Simulation summary

Calculations on Cd2ZnTe3 (Imm2) with bond-order (force field) yield an atomic volume of 31.7 Å^3/atom. With PET-OMat-S (machine-learned potential), we obtain for the (100) surface plane of iron nickel boride (FeNiB$_{2}$) (Pmn2$_{1}$, no. 31) (film thickness 6.1 Å) a surface energy of 2.80 J m⁻². In experiments on H2NiO2 (P-3m1), the ordered moment is 2 μB (beta, brucite type, powder, for Ni, neutron diffraction). Calculations on theophrastite (H$_{2}$NiO$_{2}$) with r2SCAN+rVV10 yield an orientationally averaged effective hole mass (harmonic average) of 1.282 mₑ and a largest local magnetic moment (spin contribution) of 1.689 Bohr magnetons. With GGA-PBEsol, we obtain for the (100) surface plane of potassium platinum hydride (K$_{2}$PtH$_{4}$) (I4/mmm, no. 139) (film thickness 5.7 Å) a film thickness t from the outermost nuclear positions of 4.707 angstrom and a shortest interatomic distance d$_{min}$ of 1.637 angstrom. With GGA-PBE, we obtain for Ba2KAsBr2 (Amm2) a calculated bandgap of 1.12 eV. With AM05, we obtain for LiCrSSe (11$\bar{2}$0) (R3m, no. 160) (film thickness 3.6 Å) a work function φ of 4.72 eV. Calculations on RbSb$_{2}$S$_{4}$ (P$\bar{1}$, no. 2) with GGA-PBE yield an atomic volume of 29.9 Å^3/atom. Calculations on a neutral missing Te atom (V$_{\mathrm{Te}}$) (6-fold site) in a sheet of Sb$_{4}$S$_{3}$SeTe$_{2}$ (20-site supercell, all Δμ = 0 relative to the elemental phases) with GGA-PBE (remark: doubtful: it includes the strain energy of another functional's geometry) yield a defect formation enthalpy ΔH$_{f}$ of 1.18 eV.